formula; symmetry; system; theory; remark; atomic volume [Å³ per atom]; observed
high tridymite (SiO2); -; uniaxial strain ∥ [0001]: -0.8%; DFT-PBEsol; -; 17.1; unstrained SiO2 (P63/mmc): volume = 15.23 Å³/atom (diffraction)
WMoS2Te2; P-6m2, #187; -; rev-vdW-DF2; -; 21.4; -
MgZnNI; R3m; at 8 GPa; DFT-PBE; -; 15.8; -
cubic BaZrO3; Pm-3m; started as Pm-3m; DFT-PBEsol; -; 14.7; volume = 14.73 Å³/atom (diffraction)
NbReTe4; P-6m2, #187; -; rev-vdW-DF2; -; 25.9; -
rutile HfO2; -; -; PET-OMAD-S (machine-learned potential); -; 12.4; HfO2 (P21/c): volume = 11.53 Å³/atom (diffraction)
SnGeO4; Cmmm, #65; pressurized to 7.5 GPa; SevenNet-l3i5 (machine-learned potential); -; 10.8; -
ZnPbO2; P4mm; +1.6% uniaxial strain along [110]; rev-vdW-DF2; -; 16.4; -
trigonal Se; -; -; PBE+D3(BJ); doubtful: it relaxed to a cell whose proportions differ from the given one's by over 8%; 24.2; volume = 26.10 Å³/atom (diffraction)
Ba2ScTaO6; P4/mmm, #123; -; MACE-MPA-0 (machine-learned potential); -; 14.5; -
Co4Ni3Cu; Pmmm, #47; uniaxial strain ∥ [010]: +1.5%; PET-OMat-S (machine-learned potential); -; 11.0; -
AlSiGeNbO8; I-4m2, #119; -; DFT (LDA); -; 9.9; -
Ta2NbVO10; Pm, #6; pressurized to 3 GPa; DFT-PBE; -; 13.5; -
VCr; Pm-3m, #221; -; DFT-PBEsol; -; 11.9; -
CdZnO2; P-4m2, #115; uniaxial strain ∥ [100]: -1.5%; DFT-PBEsol; -; 13.8; -
Sc3CdB; Pm-3m; at 6 GPa; DFT-PBEsol; -; 18.8; -